Crystal & Symmetry & System & experiment & Theory & Remark & Result \\
\hline
CaSrTi2O6 & Pmm2 & - & - & PBEsol+U & - & computed bandgap 2.4 eV \\
Cr4MnFeB4 (chromium manganese iron boride) & P4/m, tetragonal & - & - & DFT (LDA) & - & computed bandgap 0.0 eV \\
Rh-Cu-Al compound RhCuAl4 & I422, tetragonal & under uniaxial strain of +2% in the [110] direction & - & DFT-PBE & - & computed bandgap 0.0 eV \\
CuPt-ordered GaAlAs2 & R3m & +1.5% uniaxial strain along [0001], other dimensions held & - & DFT-r2SCAN & without LO-TO splitting & highest optical phonon frequency at Γ 356 cm-1 \\
Gd-Pt-Hg-Cd compound GdPtHgCd & F-43m, cubic & - & - & DFT-PBE & without LO-TO splitting & highest optical phonon frequency at Γ 116 cm-1 \\
Al5 As4 P1 & R3m, rhombohedral & - & - & PET-MAD-S 1.6 (machine-learned potential) & - & enthalpy of formation -0.6 eV per atom \\
corundum-type V2O3 & R-3c, rhombohedral & under uniaxial strain of +1.5% in the [0001] direction & - & PET-OMat-S (machine-learned potential) & - & elastic strain energy 1.245 meV atom⁻¹; longitudinal stress in uniaxial tension (+) or compression (−) 2.590 GPa \\
Cd1 Ge1 S2 & I4/mcm, tetragonal & under uniaxial strain of +1.5% in the [001] direction & - & PBE+D3(BJ) & - & unit-cell parameter a 8.254 angstrom; unit-cell parameter c 5.923 angstrom; density 4.101 g cm⁻³; mean nearest-neighbor separation 2.457 angstrom; shortest bond length from Cd to its first coordination sphere 2.961 angstrom; d_max from Cd to its first coordination shell 2.961 angstrom \\
NaBiS2 (sodium bismuth sulfide) & I41/amd, tetragonal & - & - & MACE-MPA-0 (machine-learned potential) & - & mean atomic volume 24 Å3/atom \\
Bi2 Li2 O3 S1 & Imm2, orthorhombic & - & - & r2SCAN+D3(BJ) & - & directional harmonic mean hole mass ⟨1/m_h*⟩⁻¹ 1.001 m0 \\
NbMoN2 (niobium molybdenum nitride) & P-3m1, trigonal & - & - & revPBE & - & density of states within about 0.2 eV of the Fermi energy 0.446 states/eV per atom \\
1T-HfS2 & - & - & - & optB88-vdW & - & mean atomic volume 22 Å3/atom \\
Ge1 Si11 & P-4m2, tetragonal & - & - & revPBE & - & computed minimum vertical band gap 0.723 eV \\
La2PtO4 (lanthanum platinum oxide) & I4/mmm, tetragonal & under an applied pressure of 2 GPa & - & LAK & - & mean atomic volume 15 Å3/atom \\
Ti3NiSi4 (titanium nickel silicide) & Pm, monoclinic & under an applied pressure of 5 GPa & - & DFT-PBE & - & computed bandgap 0.0 eV \\
BaPbSn2O6 & P4/mmm & -1.6% biaxial strain in the (001) plane & - & DFT-PBE & - & lattice strain perpendicular to the (001) planes 1.089 % \\
S1 Se2 Te1 Zn4 & Ama2, orthorhombic & - & - & DFT-PBEsol & - & directional harmonic mean hole mass ⟨1/m_h*⟩⁻¹ 0.218 m0 \\
BaSrTi2O6 (barium strontium titanium oxide) & I4mm, tetragonal & - & - & mBJ & doubtful: the cell's symmetry or starting geometry may have kept it from a lower structure & conduction-band effective mass 0.88 m0 \\
ScCu3Se3 & R-3 & -1.5% biaxial strain in the (0001) plane & - & vdW-DF-cx & - & mean atomic volume 18 Å3/atom \\
sphalerite (ZnS) & - & - & volume 19.78 Å³/atom (diffraction) & PET-OMat-S (machine-learned potential) & - & mean atomic volume 20 Å3/atom \\
RuPd2NiSi2 (ruthenium palladium nickel silicide) & P3m1, trigonal & - & - & PET-OMat-S (machine-learned potential) & - & softest optical mode frequency at q = 0 (negative if unstable) 87.05 cm-1 \\
ZrTiC2 (zirconium titanium carbide) & R-3m, rhombohedral & - & - & optB86b-vdW & - & density of states within about 0.2 eV of the Fermi energy 0.155 states/eV per atom; average Fermi velocity 5.382 10⁵ m/s \\
HfSiO4 & Pmmm & at 5 GPa & HfSiO4 (I41/amd) at ambient pressure: volume 10.73 Å³/atom (diffraction) & MACE-MPA-0 (machine-learned potential) & - & mean atomic volume 10 Å3/atom \\
W2N (tungsten nitride) & I41/amd, tetragonal & - & - & DFT-PBEsol & - & mean atomic volume 12 Å3/atom \\
Al3SbAs2 & P3m1 & - & - & DFT-PBE & - & mean atomic volume 26 Å3/atom \\
Al6 As2 P1 Sb3 & Pm, monoclinic & - & - & DFT-PBEsol & - & mean atomic volume 25 Å3/atom \\
ZnInGaTe4 (zinc indium gallium telluride) & C2, monoclinic & +3% (001) biaxial strain, out-of-plane dimension fixed & - & DFT-PBEsol & doubtful: it relaxed to a cell whose proportions differ from the given one's by over 8% & conduction-band effective mass 0.09 m0 \\
ZrS2 & P21/c & -2.4% biaxial strain in the (001) plane & - & GFN1-xTB (tight binding) & doubtful & conduction-band effective mass 5.12 m0 \\
Ag1 Br4 Sb1 & - & 2D slab & - & DFT-PBEsol & - & average in-plane Young's modulus of the sheet 11.36 N/m \\
Ge2 Si3 Sn5 & R3m, rhombohedral & - & - & r2SCAN+rVV10 & doubtful: it includes the strain energy of another functional's geometry & enthalpy of formation 0.1 eV per atom \\
Cl2 K5 P1 S4 & Amm2, orthorhombic & - & - & DFT-PBEsol & without LO-TO splitting & highest optical phonon frequency at Γ 535 cm-1 \\
TiNF & F-43m & - & - & PET-MAD-S 1.6 (machine-learned potential) & - & enthalpy of formation -2.1 eV per atom \\